Simulation summary

ZnCa₂N₂ (space group #139) (biaxially strained by +0.8% in the (001) plane) was studied in GGA-PBE, where its average volume per atom equals 17 Å³/atom. As measured, unstrained ZnCa2N2 (I4/mmm) has a volume of 16.26 Å³/atom (diffraction). Within CHGNet 0.3.0 (machine-learned potential), CdHgSTe (space group #160) (P = 0.5 GPa) is found to have an average volume per atom of 31 Å³/atom. Within r²SCAN, A15 AuNb₃ is found to have an average volume per atom of 18 Å³/atom. When it is measured, the volume is 17.66 Å³/atom (diffraction). Within PET-OMAD-S (machine-learned potential), IrMn₃ (space group #194) (biaxially strained by -0.8% in the (11-20) plane) is found to have an average volume per atom of 11 Å³/atom. BiNbLi₂O₆ (space group #148) (+1.5% [0001] uniaxial strain) was studied in PET-OMAD-S+D3(BJ) (machine-learned potential), where its average volume per atom equals 11 Å³/atom. Within SevenNet-l3i5 (machine-learned potential), Zn₂La (space group #74) (P = 2 GPa) is found to have an average volume per atom of 22 Å³/atom. Experimentally, Zn2La (Imma) at ambient pressure has a volume of 23.00 Å³/atom (diffraction). Within PET-MAD-S 1.6 (machine-learned potential), In₃PSb₂ (space group #139) is found to have an average volume per atom of 26 Å³/atom. Within SevenNet-0 (machine-learned potential), Tl2RbBiI6 (space group Fm-3m) is found to have an average volume per atom of 54 Å³/atom. H3Cu2O3Cl (space group R-3m) (+2.4% biaxial strain in the (10-10) plane) was studied in GGA-PBEsol, where its average volume per atom equals 11 Å³/atom. Experiment gives unstrained H3Cu2O3Cl (R-3m) a volume of 10.50 Å³/atom (diffraction). Within PET-MAD-S 1.6 (machine-learned potential), ZnOsYLu (space group #216) is found to have an average volume per atom of 20 Å³/atom. Within SevenNet-l3i5+D3(BJ) (machine-learned potential), SnHf₂GeO₈ (space group #71) (+2.4% [100] uniaxial strain) is found to have an average volume per atom of 12 Å³/atom. Within GGA-PBE, C40 TaGe₂ (biaxially strained by -4.5% in the (10-10) plane) is found to have an average volume per atom of 15 Å³/atom. When unstrained TaGe2 (P6222) is measured, the volume is 15.79 Å³/atom (diffraction). Within GGA-PBEsol, CdZnSeTe (space group R3m) is found to have an average volume per atom of 29 Å³/atom. Within rev-vdW-DF2, ZnHg₂CdTe₄ (space group #25) (+2.4% [001] uniaxial strain) is found to have an average volume per atom of 35 Å³/atom. Within r²SCAN, Zr₂SrBaO₆ (space group #65) is found to have an average volume per atom of 14 Å³/atom. Within MACE-MPA-0 (machine-learned potential), CaC2-type BaO₂ (biaxially strained by +0.8% in the (100) plane) is found to have an average volume per atom of 18 Å³/atom. In experiments on unstrained BaO2 (I4/mmm), the volume is 16.52 Å³/atom (diffraction). Within MACE-MPA-0 (machine-learned potential), Al₂Ni₂CoTi (space group #38) is found to have an average volume per atom of 13 Å³/atom. Within r²SCAN, Pt₄GeV (space group #187) (biaxially strained by +2.4% in the (0001) plane) is found to have an average volume per atom of 16 Å³/atom. Within r2SCAN+rVV10, ordered Sc₀.₅Ga₀.₅N (space group #166) is found to have an average volume per atom of 10 Å³/atom. Within r²SCAN, Cu₅Ta (space group #182) is found to have an average volume per atom of 13 Å³/atom. NaCl-type GaN (biaxially strained by -3% in the (001) plane) was studied in LDA, where its average volume per atom equals 9 Å³/atom. In the lab, unstrained GaN (P63mc) shows a volume of 11.52 Å³/atom (diffraction). Within GGA-PBEsol, In2GaAlAs4 (space group Pmm2) (-2.4% biaxial strain in the (100) plane) is found to have an average volume per atom of 25 Å³/atom. CoFe₅ (space group #164) (biaxially strained by -0.8% in the (0001) plane) was studied in MACE-MPA-0 (machine-learned potential), where its average volume per atom equals 12 Å³/atom. GaBAs₂ (space group #160) (biaxially strained by -1.5% in the (0001) plane) was studied in GGA-PBEsol, where its average volume per atom equals 18 Å³/atom.